Computed values

compound	space group	system	functional	remark	result	experiment
YAgTe2	P-421m	(100) surface, 6.9 Å film	DFT-HSE06	-	conduction band minimum below the vacuum level 3.8 eV	-
Hf3MoW2N6	P3	-	DFT-PBEsol	-	electronic DOS in a window of about ±0.4 eV centered on the Fermi energy 0.177 states/eV per atom	-
tetragonal Sc2InGaN4	P4/mmm, no. 123	(110) surface plane, 11.2 Å slab	DFT-PBEsol	-	IP 4.1 eV	-
α-diplatinum silicide	-	neutral Pt-site vacancy (V_Pt), in the silicon-rich limit, using a cell of 24 atoms	DFT-PBEsol	-	formation energy E_f 0.8 eV	-
lithium iodide	-	(110)-oriented slab, thickness of about 10 Å, with substitution of the outermost Li by Ag	DFT-PBEsol	-	IP 5.9 eV	-
trigonal In6As5Sb	P3m1, no. 156	Cd on the In site (Cd_In) (site 2 of 6), Cd doping level: 16.7%	DFT-r2SCAN	-	a-axis length 4.325 angstrom; c lattice constant 21.80 angstrom; mean distance between the dopant and its 4 nearest neighbours 2.664 angstrom; relative change in volume per atom -0.635 %	-
hexagonal ZrVS4	P-6m2, no. 187	at a (0001) biaxial strain of +1%	DFT-r2SCAN	-	electronic DOS in a window of about ±0.4 eV centered on the Fermi energy 0.258 states/eV per atom; spin polarization around the Fermi energy 26.89 %; max. atomic spin moment ms 1.084 Bohr magnetons	-
orthorhombic Ta2NbWAl12	Pmmm, no. 47	neutral W antisite on the Ta site (W_Ta), 32-atom supercell	DFT-PBE	-	electronic DOS in a window of about ±0.4 eV centered on the Fermi energy 0.292 states/eV per atom	-
B20 manganese silicide	P213, no. 198	(001) surface plane, 4.5 Å slab	DFT-PBEsol	doubtful: it includes the strain energy of another functional's geometry	specific surface energy 2.5 J m-2	-
orthorhombic HfTi3O8	Immm, no. 71	Bi on the Ti site (Bi_Ti) (site 2 of 2), site fraction 1/9	DFT-PBEsol	-	a-axis length 6.135 angstrom; length of lattice vector b 6.607 angstrom; c lattice constant 6.648 angstrom; mean distance between the dopant and its 6 nearest neighbours 2.189 angstrom; relative change in volume per atom 3.516 %	-
InAlGa2O6	R3	-	DFT (LDA)	doubtful	orientationally averaged effective hole mass (harmonic average) 1.601 m0	-
SnSi3	R3m	Sb substituting for Sn, 1 in 7	DFT-r2SCAN	-	substitutional energy 0.6 eV	-
simple cubic germanium	Pm-3m, no. 221	Sn on a lattice site (Sn_Ge), site fraction 1/32	SevenNet-l3i5 (machine-learned potential)	-	substitutional energy 0.1 eV	-
MgCdZn2O4	P3m1	(11-20) surface, 6.6 Å film	PBE+D3	-	IP 5.6 eV	-
TaW3S8	-	sheet	DFT-PBEsol	-	electronic DOS in a window of about ±0.4 eV centered on the Fermi energy 0.285 states/eV per atom	-
Cs2SnGeBr6	P4/mmm	-	DFT-r2SCAN	-	calculated energy band gap 0.0 eV	Cs2SnGeBr6 (alloy, Pm-3m): band gap = 1.9 eV (diffuse reflectance)
cubic SnOS	P213, no. 198	(001) surface plane, 8.6 Å slab	HSE06@PBE	-	calculated direct band gap 1.588 eV	-
rhombohedral tetratin triphosphide	R-3m, no. 166	(10-11) surface plane, 10.4 Å slab	DFT-PBE	-	mean nearest-neighbor separation 2.665 angstrom; distance between the top and bottom atomic planes of the slab 9.640 angstrom; closest atom–atom distance 2.612 angstrom	-
orthorhombic Ti2NbVO8	C222, no. 21	-	MACE-MPA-0 (machine-learned potential)	-	cell volume per atom 12 Å³ per atom	-
In2AlN3	-	(100) film, about 10 Å thick (on the ordered crystal's own axes)	HSE06@PBE	-	conduction band minimum below the vacuum level 4.2 eV	-
orthorhombic Si2CGe	Pmn21, no. 31	(100) surface plane, 5.1 Å slab	DFT-PBEsol	-	electronic DOS in a window of about ±0.2 eV centered on the Fermi energy 0.444 states/eV per atom	-
monoclinic NbMoAs4	C2/m, no. 12	(100) surface plane, 8.4 Å slab	DFT-PBE	-	work function φ 4.7 eV	-
CsKSnCl6	F-43m	(110) surface, 14.9 Å film	DFT-PBE	-	conduction band minimum below the vacuum level 4.6 eV	-
tetragonal Sr2HfZrO6	I4/m, no. 87	La on the Sr site (La_Sr), site fraction 1/6	DFT-PBEsol	-	a-axis length 5.720 angstrom; c lattice constant 8.310 angstrom; mean distance between the dopant and its 8 nearest neighbours 2.679 angstrom; relative change in volume per atom 0.024 %	-
platinum	-	(001) surface plane, 9.9 Å slab	DFT-PBE	-	mean nearest-neighbor separation 2.775 angstrom; distance between the top and bottom atomic planes of the slab 7.813 angstrom; closest atom–atom distance 2.770 angstrom	-
monoclinic MgZn5S6	Cm, no. 8	Ga on the Zn site (Ga_Zn) (site 4 of 5), site fraction 1/15	DFT-PBE	-	a-axis length 14.40 angstrom; length of lattice vector b 3.903 angstrom; c lattice constant 9.265 angstrom; mean distance between the dopant and its 4 nearest neighbours 2.440 angstrom; relative change in volume per atom 1.278 %	-
rhombohedral Ni3SnPbS2	R-3m, no. 166	-	AM05	-	cell volume per atom 16 Å³ per atom	-
MgSiO3	-	(100) film, about 12 Å thick (on the ordered crystal's own axes), with S for the outermost O	r2SCAN+D3(BJ)	-	conduction band minimum below the vacuum level 3.1 eV	-
gamma-trisilicon tetranitride	-	-	PBE+D3(BJ)	-	calculated largest gap near EF 3.322 eV; calculated E_gap (HOMO-LUMO) 3.322 eV	band gap = 4.8 eV (c (cubic))
monoclinic Sn2ZnO3	P21/m, no. 11	atomically thin sheet, 2 layers thick	PBE+D3(BJ)	-	conduction band minimum below the vacuum level 3.1 eV	-
HfWN2	P-6m2	-	DFT-PBE	-	K0 300 GPa	-
tetragonal rutile vanadium(IV) oxide	-	-	DFT (LDA)	-	electronic DOS in a window of about ±0.2 eV centered on the Fermi energy 0.530 states/eV per atom; spin polarization around the Fermi energy 66.63 %; max. atomic spin moment ms 1.050 Bohr magnetons	-